Simulation summary

1. ReSb4 (rhenium antimonide) (P-1), -0.5% biaxial strain in the (100) plane: DFT-PBEsol volume 25.9 Å³ per atom
2. TaWSe4 (tantalum tungsten selenide) (P-6m2): rev-vdW-DF2 volume 21.3 Å³ per atom
3. Fe-Al compound FeAl (Pm-3m): MACE-MPA-0 (machine-learned potential) volume 11.7 Å³ per atom [experimental value: volume = 12.32 Å³/atom (diffraction)]
4. MoRuN2 (molybdenum ruthenium nitride) (P6_3/mmc): LAK volume 10.3 Å³ per atom
5. EuPtCl4 (europium platinum chloride) (Pbcn): PBE+U volume 25.9 Å³ per atom
6. rutile TiO2 (P42/mnm), -1.5% biaxial strain in the (001) plane: DFT-PBE volume 10.5 Å³ per atom [experimental value: unstrained TiO2 (P42/mnm): volume = 10.40 Å³/atom (diffraction)]
7. Ba2BiSbO6 (R-3), +1.6% biaxial strain in the (10-10) plane: WC volume 16.1 Å³ per atom [experimental value: unstrained Ba2BiSbO6 (R-3): volume = 15.66 Å³/atom (diffraction)]
8. MnCoS (manganese cobalt sulfide) (P4/nmm): DFT-PBEsol volume 13.3 Å³ per atom
9. ordered Sc0.5Al0.5N (I-42d): PET-MAD-S 1.6 (machine-learned potential) volume 12.3 Å³ per atom
10. YScIn2Al2N6 (P3m1), +0.5% uniaxial strain along [0001]: DFT-PBEsol volume 11.3 Å³ per atom
11. KBa2Ta3O9 (P-3m1): DFT-PBEsol volume 13.3 Å³ per atom
12. CrMoCSi (R3m): DFT-r2SCAN volume 11.7 Å³ per atom
13. Pt: DFT-r2SCAN volume 15.3 Å³ per atom [experimental value: volume = 15.09 Å³/atom (diffraction)]
14. zinc-blende ZnS (F-43m), -1% biaxial strain in the (001) plane: PET-OMAD-S (machine-learned potential) volume 19.1 Å³ per atom [experimental value: unstrained ZnS (F-43m): volume = 19.09 Å³/atom (diffraction)]
15. W-Mo compound WMo6 (Fmmm), +0.75% biaxial strain in the (001) plane: DFT-PBEsol volume 15.5 Å³ per atom
16. W2MoO9 (tungsten molybdenum oxide) (Cmmm): PW91 volume 15.3 Å³ per atom
17. Cd3SSe2 (P-3m1): DFT-PBE volume 22.7 Å³ per atom
18. Mg3Sb2 (magnesium antimonide) (P-3m1), -0.8% uniaxial strain along [0001]: DFT-PBEsol volume 25.7 Å³ per atom [experimental value: unstrained Mg3Sb2 (P-3m1): volume = 26.18 Å³/atom (diffraction)]
19. MgCd2SSe2 (Imm2), -2.4% biaxial strain in the (001) plane: DFT-PBE volume 26.8 Å³ per atom
20. rhombohedral AgBiSe2 (R-3m): DFT-PBE volume 25.2 Å³ per atom [experimental value: volume = 24.77 Å³/atom (diffraction)]
21. Co4NiSi10 (I4/m): GFN1-xTB (tight binding) volume 13.8 Å³ per atom
22. LiCrS2 (lithium chromium sulfide) (C2/m), -0.8% biaxial strain in the (001) plane: DFT-PBEsol volume 14.8 Å³ per atom [experimental value: unstrained LiCrS2 (P-3m1): volume = 15.57 Å³/atom (diffraction)]
23. ordered Mg0.75Zn0.25O (R-3m), -0.5% uniaxial strain along [11-20]: DFT-r2SCAN volume 9.4 Å³ per atom
24. ordered Si0.5Ge0.5 (P3m1): BLYP volume 23.1 Å³ per atom
25. Au-Bi compound AuBi3 (P4/mmm), at 4 GPa: DFT-PBEsol volume 28.3 Å³ per atom
26. ordered In1.5Ga0.5O3 (R3), -2% biaxial strain in the (0001) plane: PET-OMat-S (machine-learned potential) volume 12.2 Å³ per atom
27. GeBi4Te7 (P-3m1), -1.5% uniaxial strain along [1-100]: GFN1-xTB (tight binding) volume 28.8 Å³ per atom
28. Y4InN5 (yttrium indium nitride) (R-3m): DFT-PBEsol volume 13.9 Å³ per atom
29. MgZnSiO4 (Imma), +1.2% uniaxial strain along [010]: MACE-MPA-0 (machine-learned potential) volume 10.0 Å³ per atom
30. SnSeTe (P3m1): DFT (LDA) volume 26.1 Å³ per atom
31. NaLi2F3 (sodium lithium fluoride) (Immm), at 3 GPa: DFT-PBE volume 9.7 Å³ per atom
32. Li2Nb3S6Te (Amm2): DFT-PBEsol volume 19.1 Å³ per atom